Crystal & Symmetry & System & Method & Result & experiment \\
\hline
NaI & Fm-3m & - & DFT (PBE) & atomic volume 34.7 A^3/atom & volume 33.90 Å³/atom (diffraction) \\
loellingite FeAs2 & - & -3% axial strain in the [100] direction & DFT (PBEsol) & atomic volume 14.5 A^3/atom & unstrained FeAs2 (Pnnm): volume 15.24 Å³/atom (diffraction) \\
SrMg2Sb2 & P-3m1 & - & PET-MAD-S 1.6 (machine-learned potential) & isotropic average of the lattice thermal conductivity tensor at 300 K 6.199 W/(m K); 300 K lattice thermal conductivity (LTC) transverse to the c axis 6.205 W/(m K); lattice contribution to the c-axis thermal conductivity at 300 K 6.188 W/(m K); mean κ_lat of the monoisotopic crystal at T = 300 K 6.283 W/(m K) & - \\
NaPb & P4/mmm & - & PET-OMAD-S (machine-learned potential) & elastic modulus C44 14.96 GPa; VRH Poisson's ratio 0.289; longitudinal sound speed in the polycrystalline material 2.465 km/s; polycrystalline transverse sound velocity 1.343 km/s; θD from elastic constants 147.9 K & - \\